compound; symmetry; method; remark; volume [Å³ per atom]; measured
Ti2TaVGe4Si4; C222; PBE; -; 14.9; -
tetragonal ordered AlAs0.5P0.5; P-4m2; MS2; -; 21.7; -
tetragonal ordered Hf0.5Zr0.5Ge0.5Si0.5O4; I-4; PBEsol; -; 10.0; -
monoclinic AuHf2Ti2Zn; Cm; PW91; -; 18.5; -
r-BN; R3m; rev-vdW-DF2; -; 8.8; BN (F-43m): volume 5.91 Å³/atom (diffraction)
monoclinic Ga3In2N6Sc; Pm; MACE-MPA-0 (machine-learned potential); -; 13.6; -
delafossite CuInO2; -; MACE-MPA-0 (machine-learned potential); -; 14.4; volume 13.60 Å³/atom (diffraction)
cubic dipotassium hexachlorotungstate (K2WCl6); Fm-3m; r2SCAN; -; 25.9; -
monoclinic AlN4Sc2Y; P2/m; PET-OMAD-S (machine-learned potential); -; 11.4; -
monoclinic TaW; P2/m; SevenNet-0 (machine-learned potential); -; 17.1; -
rock-salt nickel monoxide; -; PET-OMat-S (machine-learned potential); not the ground state; 9.4; volume 9.08 Å³/atom (diffraction)
demicheleite-(Cl) (bismuth sulfide chloride); Pnma; PBE+D3(BJ); -; 25.2; volume 25.79 Å³/atom (diffraction)